corundum-type titanium(III) oxide / r²SCAN0 / lattice parameter a: 5.189 Å / lattice parameter c: 13.620 Å; vs measured: a = 5.158, c = 13.611 Å (corundum, 296 K)
P-phase sodium niobate (Pbcm) / DFT-LDA / formation energy from the elements: -2.8 eV/atom; vs measured: formation enthalpy -1325 kJ/mol (rhombic, 298 K)
monoclinic Zn2MoO7Te (P2_1) / BLYP / formation energy from the elements: -1.6 eV/atom
Co3O4 (Fd-3m) / BEEF-vdW / formation energy from the elements: -1.0 eV/atom; vs measured: formation enthalpy -910 kJ/mol, or -1.347 eV/atom (cubic, 298 K)
rock-salt silver bromide, using the r²SCAN-relaxed structure / r²SCAN0 / calculated minimum direct energy gap: 4.87 eV; vs measured: AgBr (phase not stated): smallest direct gap 4.44 eV (4.2 K, exciton peak plus binding energy, optical absorption)
orthorhombic zirconium triiodide (Pmmn) / PBE0 / lattice parameter a: 6.716 Å / b-axis lattice constant: 13.821 Å / lattice parameter c: 8.032 Å; vs measured: a = 6.679, b = 12.594, c = 7.292 Å (293 K, diffraction, on the paper's own axes)
orthorhombic SnSr2S3F2 (Pnma) / OFR2 / calculated minimum direct energy gap: 2.18 eV
cotunnite-type barium iodide / PBE0 / volume: 43 Å³/atom; vs measured: volume 42.18 Å³/atom (diffraction)
tetragonal bismuth oxyselenide (I4/mmm) / B3LYP (remark: of the electrons alone, at long wavelengths) / index of refraction: 3.21 / Δn: 0.368
cubanite (Fe2CuS3) (Pnma) / PBE+D3 (remark: D3 may have made this false) / shear modulus (isotropic average): 20.0 GPa / E_iso: 54.6 GPa / isotropic Poisson's ratio: 0.368 / elastic stiffness c11: 117 GPa / elastic stiffness c12: 58.9 GPa / elastic stiffness c13: 50.6 GPa
RuO2 (P42/mnm) / LAK / lattice parameter a: 4.558 Å / lattice parameter c: 3.151 Å; vs measured: a = 4.491, c = 3.106 Å (tetragonal)
Cs2In2(Te4O10)(TeO3)2 (P-1) / r²SCAN+D3 / formation energy from the elements: -1.4 eV/atom
Mg2Pb (Fm-3m) / r2SCAN meta-GGA / incompressibility: 43 GPa; vs measured: bulk modulus 38.6 GPa (Voigt average from measured stiffnesses)
chalcopyrite silver aluminum telluride / DFT-LDA / lattice parameter a: 6.210 Å / lattice parameter c: 12.014 Å; vs measured: a = 6.309, c = 11.85 Å (chalcopyrite, 298 K)
bytízite (Cu3SbSe3) / HSE06+D3 / formation energy from the elements: -0.2 eV/atom; vs measured: formation enthalpy -164 kJ/mol, or -0.2428 eV/atom (298 K, EMF)
stannite-type copper zinc germanium selenide / r²SCAN0 / calculated energy gap: 1.8 eV; vs measured: Cu2ZnGeSe4 (I-4): band gap 1.38 eV (powder, diffuse reflectance)
scheelite-type lithium gadolinium fluoride / optB88-vdW / shear modulus (isotropic average): 30.7 GPa / E_iso: 81.8 GPa / isotropic Poisson's ratio: 0.332 / elastic stiffness c11: 113 GPa / elastic stiffness c12: 54.9 GPa / elastic stiffness c13: 62.3 GPa
rock-salt silver chloride / DFT-LDA / longitudinal sound speed cl: 3.62 km/s / transverse speed of sound: 1.20 km/s / ΘD: 143 K; vs measured: longitudinal speed of sound 3.132 km/s (rock salt, 293 K, Hill average of single-crystal constants, ultrasonic pulse), transverse speed of sound 1.206 km/s (rock salt, 300 K, Hill average of single-crystal constants, ultrasonic pulse), Debye temperature 183 K (298 K, calorimetric, room temperature fit)
CrP4 (C2/c) / vdW-DF-cx / lattice parameter a: 5.174 Å / b-axis lattice constant: 10.684 Å / lattice parameter c: 5.651 Å / unit cell parameter beta: 110.18 deg; vs measured: a = 5.192, b = 10.761, c = 5.77 Å (powder X-ray diffraction, on the paper's own axes)
alpha-AuTi / vdW-DF-cx / volume: 16 Å³/atom; vs measured: AuTi (Pm-3m): volume 17.23 Å³/atom (diffraction)
L21 AlTaNi2 / r²SCAN-L / formation energy from the elements: -0.4 eV/atom
tetragonal neodymium vanadate (I4_1/amd), using the r²SCAN-relaxed structure / r²SCAN0 (remark: 4f levels left out) / calculated energy gap: 5.6 eV; vs measured: optical gap 3.72 eV (zircon, single crystal, 298 K, UV-vis absorption)
orthorhombic strontium indate (Pnma) / vdW-DF3-opt2 / lattice parameter a: 9.854 Å / b-axis lattice constant: 3.292 Å / lattice parameter c: 11.551 Å; vs measured: a = 9.809, b = 3.265, c = 11.449 Å (diffraction, on the paper's own axes)
rutile-type osmium dioxide / rVV10 / lattice parameter a: 4.534 Å / lattice parameter c: 3.251 Å; vs measured: a = 4.51, c = 3.19 Å (tetragonal)